Comparing methods with experiment: band gap

KCuThS3 (Cmcm)
- calculated, GGA-PBEsol: 1.91 eV
- calculated, r²SCAN: 2.26 eV
- calculated, HSE: 2.99 eV
- calculated, HSEsol: 2.95 eV
- calculated, optB86b-vdW: 2.01 eV
- experiment: 2.95 eV (optical measurement)

Hg (R-3m)
- calculated, r²SCAN: 0.00 eV
- calculated, HSE: 0.00 eV
- experiment: 0 eV (solid, a metal, no gap)

UNi2Al3 (P6/mmm)
- calculated, r²SCAN: 0.00 eV
- experiment: 0 eV (hexagonal, a metal, no gap)

antiperovskite Sr3BiN
- calculated, DFT-LDA: 0.20 eV
- calculated, GW (G₀W₀@r2SCAN): 1.09 eV
- calculated, r²SCAN: 0.60 eV
- calculated, GW (G₀W₀@PBE): 0.54 eV
- calculated, GGA-PBE: 0.29 eV
- experiment: 0.89 eV (powder, diffuse reflectance)

Ruddlesden–Popper Cs2PbCl2I2
- calculated, r²SCAN: 2.82 eV
- calculated, GGA-PBE: 2.51 eV
- calculated, r2SCAN+rVV10: 2.73 eV
- calculated, HSE: 3.15 eV
- calculated, DFT-LDA: 2.28 eV
- experiment: 3.04 eV (optical gap)
- experiment: 3.01 eV (optical gap, diffuse reflectance)

BaBi2O6 (P-31m)
- calculated, DFT-LDA: 1.46 eV
- calculated, GGA-PBE: 1.34 eV
- calculated, GW (G₀W₀@HSE06): 3.64 eV
- calculated, PBE0: 3.68 eV
- calculated, r²SCAN: 1.92 eV
- experiment: 2.6 eV (optical gap, diffuse reflectance)
- experiment: 1.93 eV (optical gap, diffuse reflectance)

UCu4Ag (F-43m)
- calculated, r²SCAN: 0.00 eV
- experiment: 0 eV (a metal, no gap)

Sc2Se3 (Fddd)
- calculated, r2SCANh: 1.52 eV
- calculated, GGA-PBEsol: 0.39 eV
- calculated, HSE: 1.46 eV
- calculated, r²SCAN: 0.98 eV
- calculated, DFT-LDA: 0.49 eV
- experiment: 2.13 eV